Simulation summary

PBE+D3(BJ) predicts that portlandite CaH2O2 ((0001)-plane biaxial strain: -1.5%) has a CBM effective mass of 0.48 m_e. LDA predicts that NaBrF (I4/mmm) (at 4.5 GPa) has a dilatation ΔV/V of -9.196 %. In the lab, unstrained WB2 (P63/mmc) shows a volume of 8.91 Å³/atom (diffraction). PET-OMat-S (machine-learned potential) predicts that hP12-tungsten diboride ((10-10)-plane biaxial strain: -1.6%) has a cell volume per atom of 9.0 Å³ per atom. PBE gives Pd2Ge (P63/mmc, hexagonal) a cell volume per atom of 15.3 Å³ per atom. PBE predicts that ordered Ge0.5Si0.5O2 (P1, triclinic) (P1-type order, 25% pairs of dissimilar atoms) (remark: doubtful: the cells may differ in a second way, such as a distortion that only some of them made, so their differences needn't come from the stated change) has a relative energy vs. the C2 ordering with 75% heteroatomic pairs of -18.35 meV atom⁻¹. GW (G0W0@PBE) predicts that WMoO6 (Pm) (+2.4% uniaxial strain along [010]) has a calculated minimum vertical band gap of 3.320 eV. LDA predicts that CdZnO2 (P-4m2) (+2.4% biaxial strain in the (001) plane) has a lowest optical phonon frequency at Γ (imaginary shown as negative) of 101.1 1/cm. rev-vdW-DF2 gives TaNb3P4 (C2) a cell volume per atom of 15.9 Å³ per atom. PBEsol gives Zr6CB5 (C2/m, monoclinic) a cell volume per atom of 14.1 Å³ per atom. PBE gives TaMo (Cmmm, orthorhombic) ((100)-plane biaxial strain: +2.25%) a lattice constant a of 3.178 Å, a cell length b of 4.766 Å, a length of lattice vector c of 4.583 Å, a ρ of 13.25 g/cm3, an average nearest-neighbor distance of 2.788 Å and a shortest Mo–neighbor distance in the first coordination shell of 2.788 Å. EAM (force field) predicts that ZrTa2 (I4/mmm, tetragonal) (uniaxial strain ∥ [001]: +3%) has a strain energy of 6.125 meV atom⁻¹ and a uniaxial stress (+ tensile, − compressive) of 3.351 GPa. PBE gives PdSeO4 (C2/c) (+1.2% shear strain between [100] and [010]) a CBM effective mass of 1.77 m_e. Experimentally, PbTe (Fm-3m) has a highest zone-centre phonon of 18 cm⁻¹ (rock salt, 5 K, optical spectroscopy). r2SCAN gives rock-salt lead monotelluride (Fm-3m, cubic) (remark: without LO-TO splitting) a top zone-centre optical mode of 30 1/cm. LDA predicts that 1T-hafnium(IV) sulfide (P-3m1, trigonal) ((0001)-plane biaxial strain: +1.5%) has a cell volume per atom of 21.4 Å³ per atom. PET-OMAD-S (machine-learned potential) gives SnMoO4F2 (Pmmm, orthorhombic) a cell volume per atom of 15.1 Å³ per atom. r2SCAN+rVV10 gives PbZn5Se3Te3 (P3m1, trigonal) a formation energy per atom of -0.56 eV atom⁻¹.